Calculated properties

HSE06 run on rhombohedral CuScO₂, under 1.5 GPa finished: calculated Eg (direct) = 3.669 eV [measured: CuScO2 (3-layer polytype, R-3m) at ambient pressure: optical gap 3.88 eV (powder, UV-vis absorption spectra)]
PET-MAD-S 1.6 (machine-learned potential) run on diamond cubic Si in Fd-3m finished: cell volume per atom = 20.2 Å3/atom [measured: volume 20.02 Å³/atom (300 K, diffraction)]
PBE+D3(BJ) run on MoTaS₄ in Cm, no. 8, under biaxial strain of +1.5% in the (100) plane finished: cell volume per atom = 18.2 Å3/atom
rev-vdW-DF2 run on Sc₂Ge₂Te₅ in P3̄m1, no. 164 finished: calculated band gap = 0.65 eV